First-principles data

formula & symmetry & case & experiment & method & remark & result \\
\hline
MnP-type ZrTe & Pnma & - & volume = 24.20 Å³/atom (293 K, diffraction) & OFR2 & - & volume 24.1 Å³/atom \\
BaRu2GeP & I4mm & - & - & PET-OMat-S (machine-learned potential) & - & bulk modulus 65 GPa \\
Mg-Cu-Ag-Al compound Mg2CuAgAl2 & C2/m & - & - & GAM & - & density of states within about 0.4 eV of the Fermi level 0.272 states/eV per atom; highest zone-centre vibration of the computed cell 463.3 cm⁻¹ \\
Mg2SeTe & I-42d & - & - & DFT-PBEsol & - & bulk modulus 42 GPa \\
K2SnF6 & P-31m & - & - & DFT (r2SCAN) & - & lowest optical phonon at the zone centre (negative if imaginary) -44.24 cm⁻¹; mean electronic relative permittivity 1.905; long-wavelength refractive index (mean over directions) 1.380; birefringence (extraordinary less ordinary index) -0.005 \\
hexagonal GeSb4Te7 & P-3m1 & uniaxial [11-20] strain of +0.75% & - & B1WC & doubtful & calculated smallest direct gap 0.761 eV \\
lead cadmium tin selenide Pb2CdSnSe4 & P2/m & - & - & r2SCAN+rVV10 & - & formation energy -0.60 eV/atom \\
Y2TeS & R3m & - & - & WC & - & calculated band gap 0.00 eV \\
V-Ru compound V2Ru & P4/mmm & - & - & hybrid DFT (HSE06) & without LO-TO splitting & highest zone-center phonon frequency 356 cm-1 \\
calcium bismuth iodide Ca2BiI & R-3m & - & - & DFT (LDA) & - & hole mass (harmonic mean over directions) 0.330 m_e \\
Cs4Ca2Te3S & Cm & - & - & PET-OMat-S (machine-learned potential) & - & formation energy -1.32 eV/atom \\
Na3SeF & Pm-3m & - & - & DD-RSH-CAM & - & calculated smallest direct gap 4.396 eV \\
Ga3AlPN3 & Pm & uniaxial [100] strain of -0.8% & - & HISS & - & volume 12.8 Å³/atom \\
BeCd2ZnS4 & R3m & -1.2% uniaxial strain along [11-20] & - & DFT (r2SCAN) & - & lattice constant c 39.02 Å; density 4.238 g/cm³; mean distance to the nearest neighbour 2.320 Å; shortest distance from Be to its first shell of neighbours 2.063 Å; longest distance from Be to its first shell of neighbours 2.343 Å; mean transverse strain 0.384 % \\
Si2TeS3 & Cm & - & - & DFT (LDA) & - & formation energy -0.52 eV/atom \\
lanthanum cobalt germanide LaCo2Ge2 & I4/mmm & - & - & DFT (LDA) & - & density of states within about 0.2 eV of the Fermi level 0.885 states/eV per atom \\